Calculated properties

With r²SCAN, we obtain for L12 Pd3Sn (Pm-3m) a Hill shear modulus of 61.84 GPa, a Young's modulus (Voigt–Reuss–Hill average) of 165.3 GPa, a c11 of 231.1 GPa, a c12 of 136.9 GPa, a c44 of 74.20 GPa and a Poisson's ratio from the Hill-averaged bulk and shear moduli of 0.336.
With HSE06+BSE, we obtain for monoclinic AlB2N3 (Cm) (at 16 GPa) a lowest direct exciton binding energy of 0.344 eV, a photon energy of the first optically allowed exciton resonance of 4.150 eV and a BSE refractive index at 589 nm of 2.317.
With r2SCAN+D3(BJ), we obtain for tetragonal BeAuVO4 (I-4) (remark: doubtful) an electron effective mass m* of 1.27 m₀.
With r²SCAN, we obtain for HfMnAu4 (P4/mmm) (at 4 GPa) a magnetization M of 0.69 Bohr magnetons per atom.
With MS0, we obtain for tetragonal YZr2N3 (I4/mmm) an E_f of -1.81 eV atom⁻¹.
With PET-OMAD-S (machine-learned potential), we obtain for trigonal Ga3AsSb2 (P3m1) an E_f of -0.16 eV atom⁻¹.
Calculations on orthorhombic BaTcN3 (Cmcm) with PBEsol (remark: doubtful: the average over energy may be far from the value at the Fermi level itself, and can even change the other way) yield a DOS near E_F (about ±0.2 eV) of 0.345 states/eV per atom.
With PBEsol, we obtain for rhombohedral SrCaS2 (R-3m) a lowest ω_opt(Γ) (< 0 if imaginary) of 130.9 1/cm, a relative permittivity ε_r (electronic contribution, averaged over directions) of 5.040, a long-wavelength index of refraction (isotropic average) of 2.245 and an optical birefringence (extraordinary minus ordinary) of 0.004.
Calculations on LaCuSb (P63/mmc) with PBEsol yield a lowest ω_opt(Γ) (< 0 if imaginary) of 48.39 1/cm, a ρ_ab (phonon-limited, 300 K) of 74.90 micro-ohm cm, a ρ_ph(300 K) along c of 119.5 micro-ohm cm, an electron-phonon coupling strength λ of 0.712 and an electron mean free path λ (300 K) of 2.065 nm.
With N12, we obtain for tetragonal CdSc2InN (P4/mmm) an E_f of -0.61 eV atom⁻¹.
With LDA, we obtain for hexagonal ZrC (zirconium carbide) (P6/mmm) a volume per atom of 13.1 A^3/atom. In experiments on ZrC (Fm-3m), the volume is 12.98 Å³/atom (298 K, diffraction).
With PBEsol, we obtain for orthorhombic VAu (Pmma) (remark: without LO-TO splitting) a top zone-centre optical mode of 248 1/cm.
Calculations on InMnVF6 (P312) with PBEsol yield a lowest ω_opt(Γ) (< 0 if imaginary) of 52.12 1/cm.
Calculations on YSeCl (F-43m) with evGW@r2SCAN yield a calculated E_gap of 4.30 eV.
Calculations on cooperite (platinum(II) sulfide) (-0.5% [100] uniaxial strain) with rev-vdW-DF2 yield an E(ε) − E(0) of 0.218 meV per atom and an applied uniaxial stress (σ > 0 for tension) of -0.734 GPa.
Calculations on tetragonal CsCoO2 (P4/nmm) with HISS (remark: not the ground state) yield a bulk modulus of 29 GPa.
Calculations on cubic CuIn4 (Pm-3m) with PBEsol (remark: without LO-TO splitting) yield a top zone-centre optical mode of 249 1/cm.
With r²SCAN, we obtain for orthorhombic Zn3Se2Te (Pmm2) (remark: doubtful) a directionally averaged lattice thermal conductivity κ_L at 300 K of 11.22 W/(m·K) and a κ_l,avg (300 K, no isotope scattering) of 11.65 W/(m·K).
With WC, we obtain for La2AsO2 (I4/mmm) a volume per atom of 21.0 A^3/atom.
With PBEsol, we obtain for tetragonal W5Ti3 (P-4m2) an E_f of 0.05 eV atom⁻¹.
With LDA, we obtain for NbTi2C2N (P3m1) (on the lattice of HfTi2C2N) a DOS near E_F (about ±0.2 eV) of 0.351 states/eV per atom.
Calculations on orthorhombic GeSi2 (Imma) (ε = +1% along [010], all other strain components zero) with PBEsol yield an E(ε) − E(0) of 1.044 meV per atom and an applied uniaxial stress (σ > 0 for tension) of 1.672 GPa.
Calculations on cubic TiPtCuIn (F-43m) with r²SCAN yield a DOS near E_F (about ±0.2 eV) of 0.413 states/eV per atom and an average Fermi velocity of 3.103 10⁵ m/s.
Calculations on monoclinic Ba2Fe2Rh2BiAs3 (C2) with MS-B86bl yield an E_f of -0.52 eV atom⁻¹.